Simulation summary

| formula | space group | case | lab value | method | remark | result |
|---|---|---|---|---|---|---|
| TaTiCN | R3m | Sb atom occupying a Ta lattice site, 1 in every 7 substituted | - | r2SCAN | - | lattice constant a 3.106 Å; lattice constant c 15.22 Å; mean distance from the doped site to its 6 nearest neighbours 2.227 Å; change in volume per atom 1.871 % |
| SnGe4STe4 | R3m | - | - | PBEsol | - | lattice constant a 4.146 Å; lattice constant c 51.92 Å; density 6.134 g/cm³; mean distance to the nearest neighbour 2.812 Å; shortest distance between two atoms 2.735 Å |
| GaInO₃ | Cm | F atom occupying an O lattice site (next to 2 Ga), 1 in every 18 substituted | - | PBE | - | lattice constant a 13.18 Å; lattice constant b 3.302 Å; lattice constant c 6.155 Å; mean distance from the doped site to its 2 nearest neighbours 2.062 Å; change in volume per atom 3.275 % |
| Ga₂InPAs₂ | P3m1 | Mg atom occupying a Ga lattice site (next to 1 As and 3 P), 1 in every 8 substituted | - | PBE | - | lattice constant a 4.106 Å; lattice constant c 10.20 Å; mean distance from the doped site to its 4 nearest neighbours 2.552 Å; change in volume per atom 0.683 % |
| WHfN₂ | P3 | - | - | PBE | - | lattice constant a 5.232 Å; lattice constant c 5.880 Å |
| NaKSe | F4̄3m | Sb atom occupying a Se lattice site, 1 in every 8 substituted | - | r2SCAN | - | lattice constant a 7.376 Å; mean distance from the doped site to its 8 nearest neighbours 3.319 Å; change in volume per atom 3.373 % |
| IrWO₄ | I4₁md | Sb atom occupying an Ir lattice site, 25% Sb substitution | - | r2SCAN | - | lattice constant a 6.561 Å; lattice constant c 6.376 Å; mean distance from the doped site to its 6 nearest neighbours 2.155 Å; change in volume per atom 3.314 % |
| LiCl | P3m1 | Se atom occupying a Cl lattice site, 1 in every 18 substituted | - | PBE | - | lattice constant a 3.965 Å; lattice constant c 6.245 Å; mean distance from the doped site to its 4 nearest neighbours 2.608 Å; change in volume per atom 1.648 % |
| MoWS₄ | P6̄m2 | Cr atom occupying a W lattice site, 1 in every 4 substituted | - | r²SCAN+D3(BJ) | doubtful | lattice constant a 3.156 Å; lattice constant c 12.32 Å; mean distance from the doped site to its 6 nearest neighbours 2.330 Å; change in volume per atom -1.144 % |
| perovskite SnCdO₃ | - | Cu atom occupying a Cd lattice site, 1 in every 8 substituted | - | PBEsol | - | lattice constant a 5.607 Å; lattice constant b 7.887 Å; lattice constant c 5.482 Å; mean distance from the doped site to its 8 nearest neighbours 2.594 Å; change in volume per atom -0.619 % |
| Heusler InNi₂Ti | - | Hf atom occupying a Ti lattice site, 25% Hf substitution | - | r2SCAN | - | lattice constant a 6.112 Å; mean distance from the doped site to its 8 nearest neighbours 2.698 Å; change in volume per atom 2.021 % |
| Al₄C₃ | C2/m | biaxially strained by +1.2% in the (112̄0) plane | - | PBE | - | lattice constant a 5.879 Å; lattice constant b 3.340 Å; lattice constant c 8.698 Å |
| Ir₂P | Fm3̄m | B atom occupying a P lattice site, 1 in every 8 substituted | - | PBE | - | lattice constant a 5.562 Å; mean distance from the doped site to its 8 nearest neighbours 2.364 Å; change in volume per atom -1.490 % |
| SnCaSiO₅ | C2/c | Ge atom occupying a Si lattice site, 1 in every 4 substituted | - | PBEsol | - | lattice constant a 6.712 Å; lattice constant b 8.953 Å; lattice constant c 7.194 Å; mean distance from the doped site to its 4 nearest neighbours 1.762 Å; change in volume per atom 1.224 % |
| Ta₃ZrHf₂N₆ | P3m1 | P atom occupying a N lattice site (site 6 of 6), 1 in every 24 substituted | - | r2SCAN | - | lattice constant a 3.064 Å; lattice constant c 16.77 Å; mean distance from the doped site to its 6 nearest neighbours 2.373 Å; change in volume per atom 2.168 % |
| CrCuSe₂ | R3m | - | a = 3.677, c = 19.38 Å (X-ray powder diffraction) | PBEsol | - | lattice constant a 3.683 Å; lattice constant c 18.83 Å; density 6.159 g/cm³; mean distance to the nearest neighbour 2.388 Å; shortest distance between two atoms 2.313 Å |
| NbTiCN | P3m1 | W atom occupying a Ti lattice site, 1 in every 9 substituted | - | LDA | - | lattice constant a 2.983 Å; lattice constant c 5.212 Å; mean distance from the doped site to its 6 nearest neighbours 2.126 Å; change in volume per atom 0.148 % |
| CaF2-type Al₂Pt | - | - | a = 5.921 Å (CaF2 type) | PBEsol | - | lattice constant a 5.896 Å |
| ZnGeP₂ | P4̄m2 | - | - | PBEsol | - | lattice constant a 3.805 Å; lattice constant c 5.455 Å |
| CrMoLi₄O₈ | Amm2 | Zn atom occupying a Li lattice site (site 1 of 3), 1 in every 8 substituted | - | PBEsol | - | lattice constant a 6.274 Å; lattice constant b 5.838 Å; lattice constant c 8.576 Å; mean distance from the doped site to its 4 nearest neighbours 2.026 Å; change in volume per atom 0.685 % |
| hcp Rh | P63/mmc | - | Rh (fcc, Fm-3m): density = 12.42 g/cm³ | PBEsol | - | lattice constant a 2.696 Å; lattice constant c 4.344 Å; density 12.50 g/cm³; mean distance to the nearest neighbour 2.672 Å; shortest distance between two atoms 2.672 Å |
| Zn₂CdO₃ | P3m1 | - | - | PBE | - | lattice constant a 3.368 Å; lattice constant c 8.444 Å |
| HfZrO₄ | P2₁/m | In atom occupying a Zr lattice site, 1 in every 4 substituted | - | PBEsol | - | lattice constant a 5.812 Å; lattice constant b 3.452 Å; lattice constant c 7.409 Å; mean distance from the doped site to its 7 nearest neighbours 2.219 Å; change in volume per atom 1.205 % |
| W2B | I4/mcm | - | a = 5.564 Å (tetragonal) | r2SCAN | - | lattice constant a 5.564 Å; lattice constant c 4.767 Å |
| MoWTe₄ | P6̄m2 | Br atom occupying a Te lattice site (next to 3 W), 6.25% Br substitution | - | rev-vdW-DF2 | - | lattice constant a 3.511 Å; lattice constant c 14.17 Å; mean distance from the doped site to its 3 nearest neighbours 2.636 Å; change in volume per atom -0.820 % |
| GaIn₃TeSe₃ | P3m1 | I atom occupying a Se lattice site (site 1 of 3), 1 in every 12 substituted | - | r²SCAN+D3(BJ) | - | lattice constant a 4.072 Å; lattice constant c 17.02 Å; mean distance from the doped site to its 3 nearest neighbours 2.864 Å; change in volume per atom 1.887 % |
| MnP-type NiSi | Pnma | - | a = 5.15, b = 3.35, c = 5.6 Å (powder, X-ray diffraction, on the paper's own axes), density = 5.86 g/cm³ (B31 (MnP type)) | PBEsol | - | lattice constant a 5.132 Å; lattice constant b 3.326 Å; lattice constant c 5.537 Å; density 6.098 g/cm³; mean distance to the nearest neighbour 2.265 Å; shortest distance between two atoms 2.265 Å |
| GeSb₂Se₄ | - | I atom occupying a Se lattice site (site 4 of 4) in a sheet, 1 in every 16 substituted | - | rev-vdW-DF2 | - | lattice constant a 3.995 Å; height between the outermost atoms 11.25 Å; mean distance from the doped site to its 3 nearest neighbours 3.250 Å; change in area per atom 0.355 % |
| Li₄SiO₄ | P1̄ | F atom occupying an O lattice site (site 2 of 4), 1 in every 16 substituted | - | PBE | - | lattice constant a 5.081 Å; lattice constant b 5.092 Å; lattice constant c 7.688 Å; mean distance from the doped site to its nearest neighbour 1.786 Å; change in volume per atom 2.848 % |
| Sn₂ZnCdSb₄ | I4̄ | Ta atom occupying a Sn lattice site (site 2 of 2), 1 in every 8 substituted | - | PBE | - | lattice constant a 6.509 Å; lattice constant c 12.91 Å; mean distance from the doped site to its 4 nearest neighbours 2.714 Å; change in volume per atom -0.765 % |
| MoReS3Se | P3m1 | Sb substituting for Se, 1 in 4 | - | PBE+D3(BJ) | doubtful: the cells may differ in a second way, such as a distortion that only some of them made, so their differences needn't come from the stated change | lattice constant a 3.152 Å; lattice constant c 12.41 Å; mean distance from the doped site to its 3 nearest neighbours 2.792 Å; change in volume per atom 1.492 % |
| MgPtHgSi | P63mc | Al substituting for Hg, 1 in 8 | - | PBE | - | lattice constant a 4.142 Å; lattice constant c 10.21 Å; mean distance from the doped site to its 11 nearest neighbours 2.871 Å; change in volume per atom 3.793 % |